DFT results

r2SCAN run on monoclinic AuRbCsF6 (Cm, No. 8), (010)-plane biaxial strain: +1% (remark: without LO-TO splitting) finished: highest zone-center phonon = 574 cm-1
PBEsol run on trigonal Zn3SSe2 (P3m1, No. 156) (remark: without LO-TO splitting) finished: highest zone-center phonon = 328 cm-1
PBEsol run on Ti2Si5C7 (R3m) (remark: without LO-TO splitting) finished: highest zone-center phonon = 884 cm-1
r2SCAN run on rhombohedral InHf2N (R3m, No. 160) (remark: without LO-TO splitting) finished: highest zone-center phonon = 516 cm-1
LDA run on BaAuAs (P-6m2) (remark: without LO-TO splitting) finished: highest zone-center phonon = 165 cm-1
PBEsol run on MnGaGe (P4/nmm), -1.2% biaxial strain in the (100) plane (remark: without LO-TO splitting) finished: highest zone-center phonon = 286 cm-1
SevenNet-0 (machine-learned potential) run on orthorhombic NiFeSi8 (Cmmm, No. 65) (remark: without LO-TO splitting) finished: highest zone-center phonon = 375 cm-1
LDA run on NbMo3 (P4/mmm) (remark: without LO-TO splitting) finished: highest zone-center phonon = 276 cm-1
r2SCAN run on smithsonite (ZnCO3) (R-3c, No. 167), (11-20)-plane biaxial strain: -3% (remark: without LO-TO splitting) finished: highest zone-center phonon = 1441 cm-1 [observed: unstrained ZnCO3 (R-3c): highest zone-centre phonon = 1408 cm⁻¹ (powder, Raman)]
MACE-MPA-0 (machine-learned potential) run on tetragonal CuRuZrSc (P4mm, No. 99) (remark: without LO-TO splitting) finished: highest zone-center phonon = 224 cm-1
LDA run on trigonal Ga2In2S3Se (P3m1, No. 156) (remark: without LO-TO splitting) finished: highest zone-center phonon = 336 cm-1
r2SCAN+D3(BJ) run on BiSb3SeTe5 (Pm) (remark: without LO-TO splitting) finished: highest zone-center phonon = 173 cm-1